Computed values

HfSiO4 in Cmmm by PET-MAD-S 1.6 (machine-learned potential) => cell volume per atom 10.1 Å^3/atom [experiment: HfSiO4 (I41/amd): volume = 10.73 Å³/atom (diffraction)]
InBSH4 in F-43m by DFT-PBE => cell volume per atom 10.4 Å^3/atom
ordered Sc0.5In0.5N in R-3m by RPBE => cell volume per atom 12.5 Å^3/atom
L12 La3In in Pm-3m by PET-OMat-S (machine-learned potential) => cell volume per atom 32.6 Å^3/atom [experiment: volume = 32.88 Å³/atom (diffraction)]